Task: estimate the PET-OMAD-S (machine-learned potential) result for GeSi3 (space group R-3m) (remark: without LO-TO splitting).
Answer: top optical phonon 525 cm-1
In the lab, Si0.75Ge0.25 (diamond-type random alloy, Fd-3m) shows a highest zone-centre phonon of 502 cm⁻¹ (film, 300 K, Raman scattering).

Task: estimate the DFT-r2SCAN result for a sheet of MoTe4Br (remark: without LO-TO splitting).
Answer: top optical phonon 279 cm-1

Q: What does MACE-MPA-0 (machine-learned potential) give for Pb2HfTiO6 (space group P4mm) (remark: without LO-TO splitting)?
A: The top optical phonon is 720 cm-1.

Q: What does DFT-PBE give for hexagonal K3Bi (space group P63/mmc) (remark: without LO-TO splitting)?
A: The top optical phonon is 123 cm-1.